* rhombohedral B6N5As (R32): rVV10 conduction-band effective mass 0.70 m0
* trigonal GaAlN2 (P3m1): PET-OMat-S+D3(BJ) (machine-learned potential) V/N 11.0 Å³ per atom
* tetragonal In2GaSbAs4 (I-4): PET-OMAD-S (machine-learned potential) ΔE_f -0.01 eV/atom
* orthorhombic FeGeSi (Fmmm), ε_biax = +1.5% in the (001) plane: MACE-MPA-0 (machine-learned potential) strain energy 5.117 meV/atom, avg. in-plane stress (+ = tension) 3.982 GPa
* WSSe, atomically thin sheet, biaxially strained in plane by +1%: HSE06@PBE ionization potential (IP) 5.56 eV
* monoclinic Pb2Ge2Se3Te3 (Cm), under uniaxial strain of +4.5% in the [010] direction, other dimensions fixed: PET-OMat-S (machine-learned potential) strain energy 11.43 meV/atom, uniaxial stress (tension positive) 2.704 GPa
* tetragonal LaIr2Si2 (P4/nmm), -1% strain applied along the [001] axis: DFT (PBEsol) average lateral strain 0.334 %
* hexagonal VSSe (P-6m2): PBE+D3(BJ) ρ_calc 5.201 g/cm³, mean nearest-neighbour distance 2.407 angstrom, lattice parameter along the a axis 3.221 angstrom, cell length c 11.51 angstrom, average V-site bond length (6 nearest neighbors) 2.407 angstrom
* WMoN2 (Pmm2), +1% biaxial strain in the (010) plane: PET-OMAD-S (machine-learned potential) V/N 10.1 Å³ per atom
* tetragonal LaLuAl2O6 (I-42m), -1% strain applied along the [110] axis: DFT (PBEsol) conduction-band effective mass 0.72 m0
* rhombohedral Pd3Ni4 (R-3m), FM: DFT-LDA net spin moment 0.45 μ_B/atom
* Sb4S3SeTe2, atomically thin sheet, uniaxial strain of +2% parallel to the shortest primitive vector: HSE06 hybrid DFT (remark: doubtful) ionization potential (IP) 5.54 eV
* hexagonal VReSe4 (P-6m2): PBE+D3(BJ) ρ_calc 8.056 g/cm³, mean nearest-neighbour distance 2.495 angstrom, lattice parameter along the a axis 3.296 angstrom, cell length c 12.12 angstrom, average V-site bond length (6 nearest neighbors) 2.471 angstrom
* CsSbP2O8 (P-3), -0.8% uniaxial strain along [0001]: DFT (PBEsol) frequency of the lowest Γ-point optical mode (negative values denote imaginary frequencies) 55.14 cm-1, one-third of the trace of the high-frequency dielectric tensor 2.838, n_avg (long-wavelength limit, mean over directions) 1.685, birefringence Δn (n_e − n_o) 0.004
* rhombohedral TlGeI3 (R3m): DFT (PBEsol) theoretical bandgap 0.43 eV
* monoclinic MnFe2 (C2/m): MEAM (force field) V/N 12.0 Å³ per atom
* WTi3Si2Ge2 (Pm): vdW-DF-cx (remark: doubtful: it includes the strain energy of another functional's geometry) ΔE_f -0.38 eV/atom
* monoclinic Na2CoRuO4 (C2/m), ε_biax = +2.4% in the (100) plane: DFT (PBE) longest Co–X distance (X = first-shell neighbor) 2.182 angstrom, strain component in the direction normal to (100) -1.759 %
* tetragonal La2RuVO6 (P4/mmm): DFT (PBE) V/N 12.3 Å³ per atom
* monoclinic HfZr6RuN8 (P2/m): DFT (PBE) (remark: doubtful: it includes the strain energy of another functional's geometry) ΔE_f -1.43 eV/atom
* monoclinic magnesium metastannate (C2/m): SevenNet-0 (machine-learned potential) V/N 12.8 Å³ per atom
* ZrTiSe2Te2, atomically thin sheet, biaxially strained in plane by +0.75%: PET-MAD-S 1.6 (machine-learned potential) frequency of the lowest Γ-point optical mode (negative values denote imaginary frequencies) 67.30 cm-1
* InScSi2O7 (C2): SevenNet-l3i5 (machine-learned potential) (remark: without LO-TO splitting) top zone-centre optical mode 1102 cm-1
* MnHfO3 (R3c), -0.75% biaxial strain in the (0001) plane: SevenNet-l3i5 (machine-learned potential) V/N 12.3 Å³ per atom
* MgCd2Zn2O5 (R3m): MACE-MPA-0 (machine-learned potential) elastic constant C44 18.60 GPa
* triclinic Si5Ge7P16 (P1): DFT (PBE) V/N 21.4 Å³ per atom
* γ-tin(IV) nitride: PBE0 theoretical bandgap 2.34 eV [experimental value: band gap 1.6 eV (powder, soft X-ray absorption and emission spectroscopy)]
* monoclinic In3Ga2AlP6 (Cm), under biaxial strain of +2.25% in the (001) plane, other dimensions fixed: HSE06@PBE theoretical minimum vertical band gap 1.668 eV
* MgCdSSe (P3m1), on the lattice of MgZnSSe: DFT (PBE) (remark: without LO-TO splitting) top zone-centre optical mode 372 cm-1
* Zn8S5Se3 (P3m1), +1% biaxial strain in the (0001) plane: DFT (PBEsol) strain component in the direction normal to (0001) -0.631 %
* WS2 (P63/mmc), +1% biaxial strain in the (0001) plane, other dimensions held: PBE+D3(BJ) mean nearest-neighbour distance 2.414 angstrom, shortest center-to-vertex distance in the W coordination polyhedron 2.414 angstrom, longest W–X distance (X = first-shell neighbor) 2.414 angstrom
* PdNiGeSi (Pmn21), -3% biaxial strain in the (001) plane: MACE-MPA-0 (machine-learned potential) strain energy 16.37 meV/atom, avg. in-plane stress (+ = tension) -6.330 GPa